Task: estimate the hybrid DFT (HSE06) result for InGa₃BP₅ [No. 160] (under biaxial strain of -2.25% in the (112̄0) plane) (remark: doubtful: the cell may not be fully relaxed).
Answer: volume per atom 19 Å³ per atom

Q: What does hybrid DFT (HSE06) give for Li2YScTe4 [P2/m]?
A: The calculated Eg (direct) is 1.286 eV.

Q: What does DFT (r2SCAN) give for InAlPSb [No. 11] (under biaxial strain of +2% in the (001) plane)?
A: The lattice parameter a is 3.886 Å, the lattice parameter b is 5.070 Å, the lattice parameter c is 9.642 Å, the crystallographic density Dx is 5.194 g/cm^3, the mean nearest-neighbour (NN) spacing is 2.572 Å and the shortest Al–neighbor distance in the first coordination shell is 2.392 Å.

Task: estimate the DFT (PBEsol) result for Nb₄CuTe₈ [No. 216].
Answer: Voigt-Reuss-Hill Poisson ratio ν_VRH 0.346, longitudinal sound velocity vl (polycrystalline) 3.726 km/s, polycrystalline transverse sound velocity 1.808 km/s and Debye temperature from elastic constants 205.8 K

Task: estimate the HSE06+D3(BJ) result for In4S2Se3Te [Pm] (at 1.5 GPa).
Answer: calculated VBM–CBM gap 0.5 eV

Q: What does DFT (r2SCAN) give for Y₃PdAg₂ [No. 123]?
A: The volume per atom is 23 Å³ per atom.

Task: estimate the DFT (r2SCAN) result for L12 CrPd₃ [No. 221].
Answer: mean density of states in a window of roughly ±0.4 eV centred on EF 1.066 states/eV per atom and highest spin magnetic moment among all atomic sites 3.518 Bohr magnetons

Task: estimate the DFT (PBEsol) result for FeSO₄ [No. 15] (lattice parameters set to CuSO₄ values).
Answer: energy at which optical absorption first reaches 10 per micrometre 3.347 eV, optical reflectance for 589 nm light 8.736 %, index of refraction n for 589 nm light 1.839, extinction coefficient at 589 nm 0.023, index of refraction n for 193 nm light 1.888 and extinction coefficient at 193 nm 0.189

Q: What does DFT (PBEsol) give for LiCaLuF₆ [No. 143]?
A: The volume per atom is 11 Å³ per atom.

Q: What does DFT (PBEsol) give for Sc₂TiInO₆ [No. 146]?
A: The volume per atom is 12 Å³ per atom.

Q: What does hybrid DFT (HSE06) give for W [No. 66]?
A: The mean density of states in a window of roughly ±0.2 eV centred on EF is 0.723 states/eV per atom.

Task: estimate the DFT-LDA result for Hf₃NbO₈ [No. 115] (under biaxial strain of -2.25% in the (001) plane) (remark: doubtful: the average over energy may be far from the value at the Fermi level itself, and can even change the other way).
Answer: mean density of states in a window of roughly ±0.4 eV centred on EF 0.316 states/eV per atom

Q: What does DFT (r2SCAN) give for Cd₂LaNi [No. 63] (uniaxial [010] strain of +1.5%)?
A: The lattice parameter a is 4.276 Å, the lattice parameter b is 9.953 Å, the lattice parameter c is 8.181 Å, the crystallographic density Dx is 8.059 g/cm^3, the mean nearest-neighbour (NN) spacing is 2.738 Å and the shortest Cd–neighbor distance in the first coordination shell is 2.764 Å.
When Cd2LaNi (Cmcm) is measured, a = 4.272, b = 9.948, c = 8.165 Å (X-ray powder and single-crystal diffraction, on the paper's own axes).

Task: estimate the MACE-MPA-0 (machine-learned potential) result for Ta3V3In2 [I4mm].
Answer: stiffness matrix element C44 80.95 GPa, Voigt-Reuss-Hill Poisson ratio ν_VRH 0.326, longitudinal sound velocity vl (polycrystalline) 4.593 km/s, polycrystalline transverse sound velocity 2.334 km/s and Debye temperature from elastic constants 300.8 K

Q: What does HLE17 give for ZnSe [No. 136] (ε_biax = +1.5% in the (100) plane, all other strains zero)?
A: The calculated Eg (direct) is 2.110 eV.
Measurements on unstrained ZnSe (F-43m) find a band gap of 2.8 eV (bulk).

Q: What does DFT (r2SCAN) give for defect chalcopyrite CdAl₂Se₄ (ε_biax = +1.6% in the (001) plane, all other strains zero)?
A: The electron effective mass m* is 0.21 m_0.